formula; symmetry; case; method; result; lab value
hexagonal BiBr3; P6_322, no. 182; -; DFT (LDA); calculated energy band gap 2.00 eV; -
monoclinic PbGeO2; Cm, no. 8; -; rev-vdW-DF2; mean atomic volume 17.6 Å³/atom; -
hexagonal Ta3AlC2; P6_3/mmc, no. 194; -1.5% (0001) biaxial strain; DFT-PBE; mean atomic volume 13.1 Å³/atom; unstrained Ta3AlC2 (P63/mmc): volume 13.18 Å³/atom (293 K, diffraction)
cubic ordered Ge0.5Sn0.5O2; F-43m, no. 216; -; rigid-ion Morse (force field); mean atomic volume 24.7 Å³/atom; -
Ba2SrTi3O9; Amm2; -; SevenNet-l3i5 (machine-learned potential); ΔHf -3.11 eV/atom; -
monoclinic Mg2CoVO6; P2_1/m, no. 11; -; PBE+U; "cell parameter a 4.967 Å; unit-cell parameter b 7.274 Å; unit cell dimension c 5.186 Å; cell angle beta (conventional cell) 90.60 deg"; -
cubic ordered Ga0.75Al0.25N; P-43m, no. 215; +1.6% biaxial strain in (001), no Poisson relaxation; HSE06@PBE; calculated energy band gap 3.33 eV; Ga0.75Al0.25N (alloy): optical gap 4.2 eV (film, nanostructure, 10 K, approximate absorption edge, waveguide layer in GaN quantum dot heterostructure, photoluminescence excitation)
hexagonal Cs2Te; P6_3/mmc, no. 194; -; revPBE; calculated direct band gap 2.036 eV; Cs2Te (Pnma): band gap 3.3 eV